DFT results

According to r2SCAN meta-GGA, the (001) surface of epsilon-Ti2N [P42/mnm] (6.1 Å film) has a WF of 3.07 eV.
According to DFT (PBE), a (110)-oriented surface of ordered Ba0.75Sr0.25 [Fm-3m] (d_slab = 13.7 Å) has a WF of 2.45 eV.
Experiment gives CuO (tenorite, C2/c) a work function of 5.3 eV. At the DFT (PBE) level, a (101)-oriented surface of CuO [P4_2/mmc] (d_slab = 7.6 Å) shows a WF of 5.53 eV.
At the DFT (PBE) level, a (11-20)-oriented surface of PtCu [P-6m2] (d_slab = 4.1 Å) shows a WF of 4.97 eV.
According to DFT (PBEsol), the (110) surface of SrCa [P4/mmm] (11.5 Å film) has a WF of 1.21 eV.
At the r2SCAN meta-GGA level, a (100)-oriented surface of PtPdSi2 [Pmn2_1] (d_slab = 3.6 Å) shows a WF of 5.04 eV.
According to optB86b-vdW, the (11-20) surface of AlZr [P-6m2] (6.1 Å film) has a WF of 3.33 eV.
At the r2SCAN meta-GGA level, a (100)-oriented surface of TiFeB2 [Pmn2_1] (d_slab = 9.1 Å) (remark: not the ground state; doubtful) shows a WF of 4.15 eV.
According to DFT (PBEsol), a (10-10)-oriented surface of NiAs-type PtSn (d_slab = 7.1 Å) has a WF of 4.38 eV.
According to DFT (PBEsol), a (110)-cut slab of WGeSi (around 14 angstroms thick, outermost germanium swapped out for platinum) has a WF of 5.13 eV.
At the DFT (PBE) level, the (11-20) surface of AlV [P-6m2] (8.2 Å film) shows a WF of 3.96 eV.
According to DFT (PBE), a (111)-oriented surface of L12-ordered Au3Cu (d_slab = 4.6 Å) (remark: doubtful: the k-mesh, or the interpolation on it, may be too coarse) has a WF of 5.25 eV.
Experimentally, FeSe (P4/nmm) has a work function of 5.05 eV (on the (001) face, by laser photoemission, on a cleaved crystal). According to DFT-LDA, a 2D sheet of FeSe [P4/nmm] (1L) (remark: doubtful) has a WF of 4.58 eV.
At the DFT (PBE) level, a (100)-oriented surface of TiSi2-type TiGe2 (d_slab = 7.5 Å) (remark: doubtful: this method may have relaxed the cell to another structure than the given one) shows a WF of 3.97 eV.
In the lab, VC (Fm-3m) shows a work function of 3.85 eV (298 K). According to r2SCAN meta-GGA, a (11-20)-oriented surface of WC-type VC (d_slab = 7.0 Å) (remark: doubtful) has a WF of 4.14 eV.
As measured, CoSi (P213) has a work function of 4.87 eV (polycrystal). According to rSCAN, the (001) surface of B20 CoSi [P213] (6.6 Å film) has a WF of 4.65 eV.